{"compound": "ScSr₂F₇", "space_group": "P2₁/c", "method": "DFT (r2SCAN)", "formation enthalpy [eV/atom]": -4.3}
{"compound": "Sn₅CaSr₂", "space_group": "Cmcm", "method": "DFT (r2SCAN)", "shear modulus μ [GPa]": 20, "Young's modulus E [GPa]": 52}
{"compound": "beta-Sr2SiO4", "space_group": "P21/c", "method": "DFT (r2SCAN)", "bulk modulus K [GPa]": 92}
{"compound": "Cd₂Na₃Cl₇", "space_group": "Cmc2₁", "system": "(1 1 1) surface plane", "method": "DFT (r2SCAN)", "E_surf [J m-2]": 0.3}
{"compound": "YSCl", "space_group": "Pmmn", "method": "r2SCAN+rVV10", "density ρ [g/cm³]": 3.27, "E_compound − E_competing phases [meV per atom]": 13, "cohesive energy per atom [eV/atom]": 5.46}
{"compound": "AgInW₂O₈ (silver indium tungstate)", "space_group": "P2/c", "method": "hybrid DFT (HSE06)", "optical dielectric constant": 4.32, "frequency of the lowest Γ-point optical mode [cm-1]": 51, "highest zone-centre phonon wavenumber with the longitudinal-optical (LO) correction [cm-1]": 994}
{"compound": "GaCoLa₂O₆", "space_group": "R3̄", "system": "(011̄5) surface plane, without spin polarization", "method": "r2SCAN+U", "E_surf [J m-2]": 1.6}
{"compound": "Bi₂Pb₂O₂S₃", "space_group": "C2/m", "system": "temperature: 900, bands: hse06, doping: 19", "method": "Boltzmann transport at a constant relaxation time (r2SCAN's bands fitted to HSE06's, with spin-orbit coupling)", "Seebeck coefficient at 900 K and an electron concentration of 10¹⁹ cm⁻³ in the constant relaxation time approximation [μV/K]": -420, "m*_cond (10¹⁹ electrons/cm³, 900 K) [mₑ]": 0.46, "Fermi surface complexity factor at an electron concentration of 10¹⁹ cm⁻³ and 900 K": 2.6, "peak thermoelectric power factor (PF) for electrons at 900 K with a constant relaxation time of 10 fs [μW/(cm K²)]": 39.1, "n-type PF_max (best axis, 900 K, τ = 10 fs) [μW/(cm K²)]": 80.9, "n-type PF_best/PF_worst at 900 K and the optimal doping for the best axis": 5.0}
{"compound": "BiCuPdS3", "space_group": "P212121", "system": "(001) surface", "method": "DFT (r2SCAN)", "E_surf [J m-2]": 0.3}
{"compound": "cubic double perovskite OsCaBa₂O₆", "measured": "volume = 14.60 Å³/atom (diffraction)", "method": "DFT (r2SCAN)", "volume [Å^3/atom]": 15}
{"compound": "Ti2SnSi3", "space_group": "C2221", "method": "DFT (r2SCAN)", "density ρ [g/cm³]": 5.25, "E_compound − E_competing phases [meV per atom]": 205, "cohesive energy per atom [eV/atom]": 4.77, "electronic density of states at the Fermi level N(EF) [per eV per atom]": 0.35}
{"compound": "Ho3Pd4Ge4", "space_group": "Immm", "measured": "volume = 17.97 Å³/atom (diffraction)", "method": "DFT (r2SCAN)", "volume [Å^3/atom]": 18}
{"compound": "Pd₃Ru₃Ta₂", "space_group": "Pmmm", "method": "DFT-PBEsol", "bulk modulus K [GPa]": 274}
{"compound": "ordered CdTe₀.₅Se₀.₅", "space_group": "P4̄m2", "method": "r2SCAN+rVV10", "volume [Å^3/atom]": 31}
{"compound": "GaFe₃Ge₂", "space_group": "P6/mmm", "method": "DFT (r2SCAN)", "largest site-resolved magnetic moment [μ_B]": 2.24, "magnetic polarization J [T]": 0.00, "absolute value of the spin polarization at EF [%]": 0.00, "lowest energy among non-FM spin configurations, referenced to FM [meV per magnetic atom]": -39}
{"compound": "KNdO2", "space_group": "R-3m", "method": "r2SCANh", "remark": "4f levels left out", "theoretical minimum direct band gap [eV]": 4.99}